First-principles data

With PBEsol, we obtain for CoNi (Pm$\bar{3}$m, #221) a density of 9.278 g/cm³, a mean distance to the nearest neighbour of 2.391 Å, a lattice constant a of 2.761 Å and a shortest distance from Ni to another atom of 2.391 Å.
With r2SCAN, we obtain for PbGa$_{2}$H$_{2}$ (P$\bar{3}$m1, #164) a volume of 15.7 Å³ per atom.
Calculations on InScN$_{2}$ (P3m1, #156) with vdW-DF2 (remark: doubtful: it includes the strain energy of another functional's geometry) yield a formation energy of -0.86 eV per atom.
Calculations on orthorhombic tridymite (SiO$_{2}$) (C222$_{1}$, #20) ((001) biaxial strain, ε$_{∥}$ = +1.5%, ε$_{⊥}$ = 0) with MACE-MPA-0 (machine-learned potential) yield an energy relative to the unstrained cell of 1.441 meV/atom and a mean in-plane stress, positive in tension of 0.976 GPa.
When ZrPdSn (F-43m) is measured, the volume is 21.05 Å³/atom (diffraction). Calculations on ZrPdSn (F-43m) with revPBE yield a volume of 22.1 Å³ per atom.
Calculations on Hf$_{2}$Ta$_{3}$O$_{10}$ (C2/m, #12) with MACE-MPA-0 (machine-learned potential) yield a lowest optical phonon at the zone centre (negative if imaginary) of 65.16 cm⁻¹.
Measurements on InP (F-43m) find a bulk modulus of 71 GPa (cubic). Calculations on zinc-blende InP with PBE yield a bulk modulus of 60 GPa.
Calculations on SbTaBi$_{2}$I$_{2}$ (P$\bar{6}$m2, #187) with r2SCAN yield a density of states within about 0.2 eV of the Fermi level of 0.622 states/eV per atom.